{"formula": "β1-Ni3Si", "case": "-2% biaxial strain in the (110) plane", "xc": "AM05", "DOS within ~0.2 eV of E_F [states/eV per atom]": 0.533, "Fermi velocity averaged over the Fermi surface [10⁵ m/s]": 1.549, "energy difference ΔE with respect to the unstrained lattice [meV atom⁻¹]": 11.05, "direction-averaged in-plane stress σ_ip (positive for tension) [GPa]": -9.770}
{"formula": "tetragonal Ag8Ga", "sg": "I4/mmm, no. 139", "xc": "LDA", "DOS within ~0.2 eV of E_F [states/eV per atom]": 0.299}
{"formula": "Co2Ag3Cu3", "sg": "Amm2", "case": "+1.5% shear strain between [010] and [001]", "xc": "PBEsol", "DOS within ~0.2 eV of E_F [states/eV per atom]": 1.014, "electron spin polarization in an energy window around E_F [%]": -70.81, "maximum spin magnetic moment on a single atom [μB]": 1.542, "energy difference ΔE with respect to the unstrained lattice [meV atom⁻¹]": 0.714, "shearing stress (τ) [GPa]": 1.155}
{"formula": "monoclinic Ba4SiGe3", "sg": "Cm, no. 8", "case": "+0.8% uniaxial strain along [010]", "xc": "r2SCAN", "DOS within ~0.2 eV of E_F [states/eV per atom]": 0.280, "energy difference ΔE with respect to the unstrained lattice [meV atom⁻¹]": 0.352, "uniaxial stress (tension positive) [GPa]": 0.438}
{"formula": "tetragonal FeNi5Au2N2", "sg": "I4/mmm, no. 139", "xc": "LDA", "DOS within ~0.2 eV of E_F [states/eV per atom]": 0.843, "electron spin polarization in an energy window around E_F [%]": -28.87, "maximum spin magnetic moment on a single atom [μB]": 2.581}
{"formula": "Ba2MgRhO6", "sg": "Fm-3m", "xc": "r2SCAN", "remark": "not the ground state", "DOS within ~0.2 eV of E_F [states/eV per atom]": 0.153, "electron spin polarization in an energy window around E_F [%]": -74.99, "maximum spin magnetic moment on a single atom [μB]": 1.402}
{"formula": "Ti2AuAg", "sg": "Pmma", "xc": "SCAN", "DOS within ~0.2 eV of E_F [states/eV per atom]": 0.533}
{"formula": "tetragonal CuSnSb2", "sg": "I-42d, no. 122", "case": "-0.75% biaxial strain in the (001) plane", "xc": "LDA", "DOS within ~0.2 eV of E_F [states/eV per atom]": 0.525}
{"formula": "hexagonal Ta6PtAl2", "sg": "P-62m, no. 189", "xc": "TASK", "DOS within ~0.2 eV of E_F [states/eV per atom]": 0.399}
{"formula": "Co2AuSn", "sg": "P4/mmm", "case": "-2% biaxial strain in the (100) plane", "xc": "PBEsol", "DOS within ~0.2 eV of E_F [states/eV per atom]": 0.811, "Fermi velocity averaged over the Fermi surface [10⁵ m/s]": 2.108, "electron spin polarization in an energy window around E_F [%]": -59.56, "maximum spin magnetic moment on a single atom [μB]": 0.663, "energy difference ΔE with respect to the unstrained lattice [meV atom⁻¹]": 11.29, "direction-averaged in-plane stress σ_ip (positive for tension) [GPa]": -6.712}
{"formula": "tetragonal SrAuGa6", "sg": "P4/mmm, no. 123", "xc": "PBEsol", "DOS within ~0.2 eV of E_F [states/eV per atom]": 0.285}
{"formula": "PuH3", "sg": "P63/mmc", "xc": "PBEsol", "DOS within ~0.2 eV of E_F [states/eV per atom]": 1.549, "electron spin polarization in an energy window around E_F [%]": 97.30}
{"formula": "tetragonal RbCd4Bi3", "sg": "P4/mmm, no. 123", "xc": "r²SCAN+D3(BJ)", "remark": "doubtful", "DOS within ~0.2 eV of E_F [states/eV per atom]": 0.120}
{"formula": "orthorhombic Mo4Ni", "sg": "Fmmm, no. 69", "xc": "r2SCAN", "DOS within ~0.2 eV of E_F [states/eV per atom]": 0.683}
{"formula": "rhombohedral K2FeRuO6", "sg": "R3m, no. 160", "case": "-1.5% uniaxial strain along [0001], other dimensions held", "xc": "PBEsol", "DOS within ~0.2 eV of E_F [states/eV per atom]": 0.351, "electron spin polarization in an energy window around E_F [%]": -24.42, "maximum spin magnetic moment on a single atom [μB]": 1.142, "energy difference ΔE with respect to the unstrained lattice [meV atom⁻¹]": 0.937, "uniaxial stress (tension positive) [GPa]": -1.077}
{"formula": "ζ′-Au5Sn", "xc": "MS-PBEl", "DOS within ~0.2 eV of E_F [states/eV per atom]": 0.264}
{"formula": "β-Nb2C", "xc": "PBEsol", "DOS within ~0.2 eV of E_F [states/eV per atom]": 0.436}
{"formula": "SnGePb4", "sg": "Cm", "case": "at 4 GPa", "xc": "LDA", "DOS within ~0.2 eV of E_F [states/eV per atom]": 0.189}
{"formula": "Pd7Cd", "sg": "Fm-3m", "case": "+2.4% biaxial strain in the (110) plane", "xc": "vdW-DF3-opt1", "DOS within ~0.2 eV of E_F [states/eV per atom]": 1.455, "energy difference ΔE with respect to the unstrained lattice [meV atom⁻¹]": 13.30, "direction-averaged in-plane stress σ_ip (positive for tension) [GPa]": 6.138}
{"formula": "tetragonal CoVAl", "sg": "I4mm, no. 107", "xc": "BEEF-vdW", "DOS within ~0.2 eV of E_F [states/eV per atom]": 0.989, "Fermi velocity averaged over the Fermi surface [10⁵ m/s]": 1.950}
{"formula": "hexagonal BaAuP", "sg": "P-6m2, no. 187", "case": "+1.5% uniaxial strain along [0001], other dimensions held", "xc": "LDA", "DOS within ~0.2 eV of E_F [states/eV per atom]": 0.172, "energy difference ΔE with respect to the unstrained lattice [meV atom⁻¹]": 1.839, "uniaxial stress (tension positive) [GPa]": 1.444}
{"formula": "cubic WGaBr6", "sg": "F-43m, no. 216", "xc": "WC", "DOS within ~0.2 eV of E_F [states/eV per atom]": 0.803}
{"formula": "rhombohedral Pt2NiAl3", "sg": "R3m, no. 160", "xc": "r²SCAN+rVV10", "DOS within ~0.2 eV of E_F [states/eV per atom]": 0.450}
{"formula": "cubic KBaTa2O6", "sg": "Fm-3m, no. 225", "xc": "PBEsol", "DOS within ~0.2 eV of E_F [states/eV per atom]": 0.162, "G_VRH [GPa]": 115.1, "Hill Young's modulus E_H [GPa]": 290.0, "elastic tensor component C11 [GPa]": 414.5, "elastic tensor component C12 [GPa]": 94.82, "elastic tensor component C44 [GPa]": 92.13}
{"formula": "triclinic Gd2Co2B3C", "sg": "P1, no. 1", "xc": "PBEsol", "DOS within ~0.2 eV of E_F [states/eV per atom]": 0.620, "electron spin polarization in an energy window around E_F [%]": -4.79, "maximum spin magnetic moment on a single atom [μB]": 6.938}
{"formula": "Fe5CoPd4", "sg": "Cmmm", "xc": "r2SCAN", "DOS within ~0.2 eV of E_F [states/eV per atom]": 0.658, "electron spin polarization in an energy window around E_F [%]": -63.26, "maximum spin magnetic moment on a single atom [μB]": 3.163}
{"formula": "cubic HfNi2Sb", "sg": "Fm-3m, no. 225", "xc": "PBEsol", "DOS within ~0.2 eV of E_F [states/eV per atom]": 0.350, "Fermi velocity averaged over the Fermi surface [10⁵ m/s]": 6.416}
{"formula": "CsCl-type NiTi", "xc": "HSE06", "DOS within ~0.2 eV of E_F [states/eV per atom]": 0.833, "Fermi velocity averaged over the Fermi surface [10⁵ m/s]": 4.791}
{"formula": "monoclinic PrCO", "sg": "C2/m, no. 12", "case": "on the lattice of LaCO", "xc": "PBEsol", "DOS within ~0.2 eV of E_F [states/eV per atom]": 2.005, "electron spin polarization in an energy window around E_F [%]": 100, "maximum spin magnetic moment on a single atom [μB]": 1.870}
{"formula": "In2GaTe2S", "sg": "P4mm", "case": "at 1 GPa", "xc": "TM", "DOS within ~0.2 eV of E_F [states/eV per atom]": 0.382}
{"formula": "L21 TaCo2Al", "case": "-0.5% biaxial strain in the (001) plane", "experiment": "unstrained TaCo2Al (Fm-3m): ordered moment = 0.75 μB (for Co)", "xc": "BLYP", "DOS within ~0.2 eV of E_F [states/eV per atom]": 0.394, "Fermi velocity averaged over the Fermi surface [10⁵ m/s]": 3.008, "electron spin polarization in an energy window around E_F [%]": 23.63, "maximum spin magnetic moment on a single atom [μB]": 0.988}
{"formula": "hexagonal LuAu2", "sg": "P6/mmm, no. 191", "xc": "HSE06", "DOS within ~0.2 eV of E_F [states/eV per atom]": 0.513, "Fermi velocity averaged over the Fermi surface [10⁵ m/s]": 6.873}